{"compound": "Rb2Hg3Sn2S8", "space_group": "P-1", "method": "DFT-PBEsol", "average volume per atom [Å³/atom]": 28.0}
{"compound": "Ta3Mo5", "space_group": "Imm2, No. 44", "method": "DFT-r2SCAN", "average volume per atom [Å³/atom]": 16.4}
{"compound": "ZnSnO3", "space_group": "Amm2, No. 38", "method": "DFT (LDA)", "average volume per atom [Å³/atom]": 16.2}
{"compound": "CdSc2SnO6", "space_group": "R3, No. 146", "method": "DFT-PBEsol", "average volume per atom [Å³/atom]": 12.3}
{"compound": "HfZr3Sb2P2", "space_group": "P3m1", "system": "-1.5% biaxial strain in the (10-10) plane", "method": "PET-OMAD-S (machine-learned potential)", "average volume per atom [Å³/atom]": 20.2}
{"compound": "Sc4RuPd2Zn", "space_group": "R-3m, No. 166", "method": "optPBE-vdW", "average volume per atom [Å³/atom]": 18.0}
{"compound": "C10H12O8", "space_group": "P-1, No. 2", "system": "external pressure of 1 GPa", "method": "r²SCAN+D3(BJ)", "average volume per atom [Å³/atom]": 8.8, "experimental value": "C10H12O8 (P-1) at ambient pressure: volume 9.75 Å³/atom (110 K, diffraction)"}
{"compound": "Ca3Ga3Si2SbO14", "space_group": "P321, No. 150", "system": "-1.5% isotropic strain within the (0001) plane", "method": "DFT-r2SCAN", "average volume per atom [Å³/atom]": 12.2}
{"compound": "C8H6Te2", "space_group": "P21/c, No. 14", "method": "HSE06+D3", "average volume per atom [Å³/atom]": 14.1}
{"compound": "SrPbPI", "space_group": "Pmm2, No. 25", "method": "DFT (LDA)", "average volume per atom [Å³/atom]": 40.8}
{"compound": "Co3CuNi4", "space_group": "P4/mmm, No. 123", "method": "DFT-r2SCAN", "average volume per atom [Å³/atom]": 10.7}
{"compound": "LaYAl2O6", "space_group": "R32, No. 155", "method": "DFT (LDA)", "average volume per atom [Å³/atom]": 10.2}
{"compound": "MgAg2GeTe4", "space_group": "Fmm2, No. 42", "method": "DFT-PBEsol", "average volume per atom [Å³/atom]": 31.1}
{"compound": "D022 TaPd3", "space_group": "I4/mmm, No. 139", "method": "DFT-PBEsol", "average volume per atom [Å³/atom]": 15.0, "experimental value": "volume 15.01 Å³/atom (diffraction)"}
{"compound": "In2GaAs3", "space_group": "C2/m, No. 12", "method": "PET-OMat-S (machine-learned potential)", "average volume per atom [Å³/atom]": 23.1}
{"compound": "PbSnGePAs", "space_group": "P1", "method": "r²SCAN+rVV10", "average volume per atom [Å³/atom]": 26.3}